Simulation summary

CdZnS2 in R3m, +4.5% shear strain between [0001] and [11-20]
functional: DFT-PBEsol
remark: without LO-TO splitting
highest zone-center phonon: 334 cm⁻¹

Hg5S4Se in R3m
functional: revPBE0
calculated band gap: 0.7 eV

BrI₃Sn in No. 4
functional: HSE06+D3(BJ)
formation energy: -0.8 eV per atom

C16 Zr2Ni in I4/mcm
functional: PET-OMat-S (machine-learned potential)
volume: 18 Å³ per atom
lab value: volume = 18.32 Å³/atom (diffraction)

P₄RuSn₄ in No. 1
functional: SG4
hole mass (harmonic mean over directions): 0.695 m_e

Al3PO7 in R3m
functional: DFT-r2SCAN
hole mass (harmonic mean over directions): 2.755 m_e

Zr3Te in Pm-3m
functional: r2SCAN+SOC
volume: 22 Å³ per atom

Ge₂Ir in No. 140
functional: DFT-r2SCAN
formation energy: -0.1 eV per atom

Cl₆K₃Sc in No. 148
functional: DFT-PBEsol
remark: doubtful
electron effective mass: 5.37 electron masses

Ag₂ScY₃ in No. 123
functional: HSEsol
calculated band gap: 0.0 eV

AsGaIn₂Sb₂ in No. 115
functional: DFT (LDA)
volume: 30 Å³ per atom

AsNiSe in No. 31
functional: r2SCAN+rVV10
volume: 17 Å³ per atom
lab value: AsNiSe (P213): volume = 16.66 Å³/atom (diffraction)

LaMnPb in No. 129
functional: SevenNet-0 (machine-learned potential)
remark: not the ground state
formation energy: -0.2 eV per atom

In2Ga4NP4As in P1, +0.5% biaxial strain in the (100) plane
functional: PET-OMAD-S+D3(BJ) (machine-learned potential)
lowest optical phonon at the zone centre (negative if imaginary): 60.25 cm⁻¹

Nb₂Si₄TiW in No. 25
functional: rVV10
remark: doubtful: it includes the strain energy of another functional's geometry
formation energy: -0.2 eV per atom

Ga₃PdSr₂ in No. 187
functional: DFT-HSE06
formation energy: -0.6 eV per atom